NbP2 (P6/mmm); SCAN; V/N 14.7 Å^3/atom
Ru7Rh (Fm-3m); PBEsol; V/N 13.4 Å^3/atom
V3Ru (Pm-3n); PET-OMAD-S (machine-learned potential); V/N 13.1 Å^3/atom
TaTi2Mo9 (Immm); r2SCAN; V/N 15.7 Å^3/atom
FeGa (Cmcm); PBEsol (remark: not the ground state); V/N 12.5 Å^3/atom; vs expt.: FeGa (R-3m): volume 13.33 Å³/atom (diffraction)
cubic Laves phase NbCr2; HISS+SOC; V/N 13.4 Å^3/atom; vs expt.: volume 14.13 Å³/atom (diffraction)
TaNi2Si2 (I4/mmm); MS-PBEl; V/N 12.7 Å^3/atom
In4AsSb3 (R3m); r2SCAN; V/N 33.5 Å^3/atom
TaRe3 (P2/m); r2SCAN; V/N 15.5 Å^3/atom
SnSi7 (P-4m2), biaxial ε∥ = -1.2%, (001) plane; rSCAN; V/N 21.3 Å^3/atom
La4Au2Zn3Ag3 (Fmm2); r2SCAN+D3(BJ)-ATM; V/N 23.4 Å^3/atom
CuIn (P63/mmc); r2SCAN; V/N 18.6 Å^3/atom
Hg3Zn5S5Se3 (P3m1); PET-MAD-S 1.6 (machine-learned potential); V/N 23.1 Å^3/atom
Hf8Ir2AgAu (I4/mmm); PBEsol; V/N 19.1 Å^3/atom
Bi2TaNbO8 (P2); MACE-MPA-0 (machine-learned potential); V/N 13.9 Å^3/atom
CdNbCu4 (F-43m); r2SCAN-L; V/N 14.0 Å^3/atom
Pb4Se2STe (Cm); vdW-DF3-opt2; V/N 29.7 Å^3/atom
PdPtCl6 (R-3); rev-vdW-DF2; V/N 21.3 Å^3/atom
MoSSe (Cm); CHGNet 0.3.0+D3(BJ) (machine-learned potential); V/N 18.4 Å^3/atom
Sc2S3 (R-3c), biaxial ε∥ = +1.6%, (11-20) plane; PBEsol; V/N 20.9 Å^3/atom
In3AlP3Sb (R3m); PBEsol; V/N 26.1 Å^3/atom
Ti4Ta4SiGe3 (Amm2), biaxial ε∥ = +2.4%, (100) plane; MACE-MPA-0 (machine-learned potential); V/N 17.7 Å^3/atom
HfTiSe2Te2 (P2/m); rVV10; V/N 27.1 Å^3/atom
AgAu3C4N4S4 (Pm); r2SCAN; V/N 19.4 Å^3/atom